Computed values

Q: What does r²SCAN+rVV10 give for PaOF3 (Cc)?
A: The magnetization M is 0.00 Bohr magnetons per atom.

Task: estimate the r2SCAN result for La2Co2O5 (No. 121).
Answer: volume per atom 13.8 A^3/atom

Q: What does HSE06 give for Ruddlesden–Popper Sr3Zr2O7 (No. 36)?
A: The computed VBM–CBM gap is 5.33 eV.

Task: estimate the HSE06 result for LaSeS (No. 14).
Answer: computed VBM–CBM gap 1.55 eV

Task: estimate the r²SCAN linear response result for SrCaCo2O5 (Pmmm).
Answer: magnon band width W_mag (linear-response method) 198 meV, Curie-Weiss temperature from linear response -1118 K and magnon velocity v_m calculated by the linear-response method 81.4 km s⁻¹

Task: estimate the r2SCAN result for Sc6WO12 (R-3).
Answer: volume per atom 11.3 A^3/atom
Experiment gives it a volume of 11.64 Å³/atom (diffraction).

Task: estimate the HSE06 result for HfZrO4 (P21/m).
Answer: computed direct band gap 4.68 eV

Task: estimate the r²SCAN+rVV10 result for Ba2BeBiN (P42/m).
Answer: volume per atom 39.4 A^3/atom

Task: estimate the r²SCAN+U result for LiUOsO6 (No. 146).
Answer: magnetization M 0.00 Bohr magnetons per atom

Task: estimate the r2SCAN result for RbCuCl2F (No. 140).
Answer: ρ_calc 3.66 g/cm³, energy above the lowest-energy combination of other phases 24 meV per atom and cohesive energy 3.31 eV/atom

Task: estimate the r²SCAN+U result for K2NiPdF6 (No. 125).
Answer: ρ_calc 4.24 g/cm³ and energy above the lowest-energy combination of other phases 5 meV per atom

Q: What does r²SCAN+U give for Bi2NiMnO6 (C2/c)?
A: The largest local moment is 2.73 Bohr magnetons, the volume magnetization μ_0M is 0.50 T and the energy by which FM order is favored over the best competing order is 13 meV per magnetic atom.
Experiment gives Bi2NiMnO6 (C2) a saturation moment per atom of 0.4 μB (bulk).

Q: What does r2SCAN give for LiTiF4 (I-4m2)?
A: The volume per atom is 12.3 A^3/atom.

Task: estimate the PBE result for B2 barium telluride.
Answer: ρ_calc 5.76 g/cm³, energy above the lowest-energy combination of other phases 163 meV per atom and cohesive energy 3.81 eV/atom
When BaTe (Fm-3m) is measured, the density is 5.13 g/cm³ (298 K) and the cohesive energy is 707 kJ/mol (heats of formation).

Task: estimate the HSE06 result for scheelite-type silver perrhenate.
Answer: computed direct band gap 3.73 eV

Q: What does HSEsol give for CdAlGeN3 (No. 9)?
A: The enthalpy of formation is -0.60 eV/atom.

Q: What does r²SCAN+rVV10 give for LaNiSi (P4/nmm)?
A: The ρ_calc is 6.30 g/cm³, the energy above the lowest-energy combination of other phases is 32 meV per atom, the cohesive energy is 5.38 eV/atom and the density of states at the Fermi level is 0.68 per eV per atom.

Task: estimate the PBE0 result for rubidium aluminum tungstate (RbAlW2O8) (No. 164).
Answer: volume per atom 17.4 A^3/atom

Task: estimate the r2SCAN result for Ca2Mn3Nb2O12 (No. 146).
Answer: ρ_calc 4.57 g/cm³, energy above the lowest-energy combination of other phases 42 meV per atom and cohesive energy 5.89 eV/atom

Task: estimate the r²SCAN+U result for iron(II) niobate (FeNb2O6) (No. 12).
Answer: enthalpy of formation -2.62 eV/atom

Task: estimate the r2SCAN result for FeNiAl2 (Fm-3m).
Answer: ρ_calc 5.91 g/cm³, energy above the lowest-energy combination of other phases 36 meV per atom, cohesive energy 4.57 eV/atom and density of states at the Fermi level 0.31 per eV per atom

Task: estimate the r²SCAN+U result for Cs4Mn3F12 (No. 139).
Answer: volume per atom 18.1 A^3/atom

Q: What does r2SCAN give for CuCr2TeS2Cl (No. 76)?
A: The volume per atom is 20.1 A^3/atom.

Q: What does PBE give for BaMgPb (P4/nmm)?
A: The enthalpy of formation is -0.50 eV/atom.

Q: What does r2SCAN give for Mn2FeBe3 (R-3m)?
A: The enthalpy of formation is -0.13 eV/atom.

Q: What does r²SCAN linear response give for NiTcO3 (R3c) (transition: Néel)?
A: The Curie-Weiss temperature from linear response is -521 K and the magnon velocity v_m calculated by the linear-response method is 34.2 km s⁻¹.

Task: estimate the r2SCAN result for Cs2LiScF6 (No. 225).
Answer: ρ_calc 4.44 g/cm³, energy above the lowest-energy combination of other phases 36 meV per atom and cohesive energy 4.78 eV/atom

Task: estimate the r²SCAN+rVV10 result for CsAuAsSe3 (No. 12).
Answer: magnetization M 0.00 Bohr magnetons per atom

Q: What does r²SCAN+U+rVV10 give for Rb4Co3I12 (No. 166)?
A: The ρ_calc is 4.77 g/cm³, the energy above the lowest-energy combination of other phases is 79 meV per atom and the density of states at the Fermi level is 0.26 per eV per atom.

Task: estimate the PBE result for NdAl3(BO3)4 (R32).
Answer: ρ_calc 4.04 g/cm³ and energy above the lowest-energy combination of other phases 6 meV per atom
In experiments on it, the density is 4.15 g/cm³ (huntite, from lattice constants).

Task: estimate the HSE06 result for InMo3Te3 (No. 176).
Answer: computed VBM–CBM gap 0.00 eV
Measurements on it find a band gap of 0 eV (a metal, no gap).

Task: estimate the r2SCAN result for SrAg3Al2 (P6/mmm).
Answer: ρ_calc 6.24 g/cm³, energy above the lowest-energy combination of other phases 52 meV per atom, cohesive energy 3.16 eV/atom and density of states at the Fermi level 0.41 per eV per atom